crystal, symmetry, case, theory, remark, result, experiment
rhombohedral GaMg2O6V, R3, -, PBEsol, -, electron effective mass m* 1.23 m_0, -
hexagonal As2Mg6Mn, P-62m, +1.5% strain applied along the [0001] axis, TPSS, -, DOS within ~0.2 eV of E_F 0.546 states/eV per atom; spin polarisation in the vicinity of the Fermi level -56.58 %; largest single-site spin moment (m_max) 3.596 μB, -
orthorhombic ordered Ga0.2Al0.8P0.2As0.8, Imm2, in the unit cell of InAl4PAs4, r²SCAN, -, mean nearest-neighbor separation 2.470 angstrom; mean bond length between the Ga site and its 4 nearest neighbours 2.489 angstrom, -
tetragonal NpSn3, P4/mmm, (100) in-plane biaxial strain of +1.5%, r²SCAN, -, mean atomic volume 26 Å3/atom, unstrained NpSn3 (Pm-3m): volume = 24.77 Å³/atom (diffraction)
cubic CoInMgZr, F-43m, -, SevenNet-0 (machine-learned potential), without LO-TO splitting, highest Γ-point phonon frequency 278 cm^-1, -
rhombohedral Ag3AlCo3, R3m, -, r²SCAN, doubtful, mean atomic volume 14 Å3/atom, -
NpMn2Si2, I4/mmm, -, optB86b-vdW+SOC, -, DOS within ~0.2 eV of E_F 1.635 states/eV per atom; largest single-site spin moment (m_max) 2.753 μB; maximum magnitude of the site-projected orbital moment 2.897 μB, -
tetragonal Cu3Mg4Ru, P4/mmm, -, LDA, -, mean atomic volume 14 Å3/atom, -
hexagonal MgPtZr, P-62m, -, SevenNet-l3i5 (machine-learned potential), -, stiffness matrix element C11 108.3 GPa; stiffness matrix element C12 124.5 GPa; stiffness matrix element C13 110.6 GPa; stiffness matrix element C33 115.3 GPa; stiffness matrix element C44 28.09 GPa, -
tetragonal AlMg6Sn, P4/mmm, -, SevenNet-0 (machine-learned potential), -, mean atomic volume 22 Å3/atom, -
triclinic ordered KSbS0.5Se1.5, P1, -, HSE12s, -, calculated lowest direct band-gap energy E_dir 2.056 eV, -
monoclinic Cs2H2Te, C2/c, (010) in-plane biaxial strain of +1%, HSE06, -, calculated lowest direct band-gap energy E_dir 3.669 eV; energy difference ΔE with respect to the unstrained lattice 0.486 meV/atom; mean in-plane stress σ_∥ (positive = tensile) 0.035 GPa, -
tetragonal InPt4Sc5, P4/mmm, -, r2SCAN+rVV10, doubtful: it includes the strain energy of another functional's geometry, ΔH_f -1.2 eV per atom, -
La2Zn5Ga3, P-4m2, -, PBEsol, without LO-TO splitting, highest Γ-point phonon frequency 224 cm^-1, -
bcc sulfur hexafluoride, -, 4 GPa, LDA, -, calculated lowest direct band-gap energy E_dir 6.128 eV, -
rhombohedral Hg4Mg2PbS7, R3m, -, LDA, -, harmonic average of the effective mass of holes over crystal directions 0.210 m_0, -